Computed values

Calculations on rhombohedral PtAgCu₂ [R3̄m] (uniaxial [0001] strain of -1.6%) with GGA-PBE yield an atomic volume of 14.4 Å^3/atom.
Calculations on rhombohedral GaFeO₃ [R32] (ε_biax = -2.4% in the (112̄0) plane) with CHGNet 0.3.0 (machine-learned potential) (remark: not the ground state) yield an atomic volume of 10.0 Å^3/atom.
Calculations on hexagonal CoGe [P6₃/mmc] with PET-OMat-S (machine-learned potential) yield an atomic volume of 13.8 Å^3/atom.
Experimentally, unstrained Fe (Im-3m) has a volume of 11.84 Å³/atom (diffraction). With GGA-PBE, we obtain for tetragonal Fe [I4/mmm] (ε_biax = -1% in the (100) plane) an atomic volume of 10.6 Å^3/atom.
With GGA-PBEsol, we obtain for rhombohedral RuCo₂Ni₂Si₁₀ [R3m] (1.5 GPa) an atomic volume of 13.0 Å^3/atom.
Calculations on hexagonal Co₂Pt₂SiGe [P6̄m2] with PET-OMat-S (machine-learned potential) yield an atomic volume of 13.5 Å^3/atom.
With MACE-MPA-0+D3(BJ) (machine-learned potential), we obtain for tetragonal In₃GaAs₂Sb₂ [P4̄m2] an atomic volume of 30.2 Å^3/atom.
With GGA-PBE, we obtain for tetragonal Mn₂Co₃Ni₃ [P4̄m2] an atomic volume of 11.1 Å^3/atom.
Calculations on orthorhombic SnSi₃C₂Ge₂ [Amm2] (6 GPa) with SCAN yield an atomic volume of 15.6 Å^3/atom.
Calculations on Heusler MgNi2In [Fm-3m] with optB88-vdW yield an atomic volume of 14.7 Å^3/atom.
Calculations on orthorhombic Ba₃HfZr₂O₉ [Cmmm] (ε_biax = +1% in the (001) plane) with PET-OMAD-S (machine-learned potential) yield an atomic volume of 14.7 Å^3/atom.
Calculations on rhombohedral Al₂S₃ [R3̄c] with GGA-PBE yield an atomic volume of 17.5 Å^3/atom.
Calculations on orthorhombic Co₃Ni₃Cd₂C₂ [Pmmm] with DFT-LDA yield an atomic volume of 10.6 Å^3/atom.
With GGA-PBE, we obtain for orthorhombic ErFe₄Si₂ [Pnnm] an atomic volume of 13.4 Å^3/atom.
Calculations on AgIn [R-3m] (+3% biaxial strain in the (0001) plane) with GGA-PBEsol yield an atomic volume of 20.7 Å^3/atom.
Calculations on trigonal LaLuO₃ [P3m1] (uniaxial [112̄0] strain of -0.75%) with PET-OMat-S (machine-learned potential) yield an atomic volume of 14.7 Å^3/atom.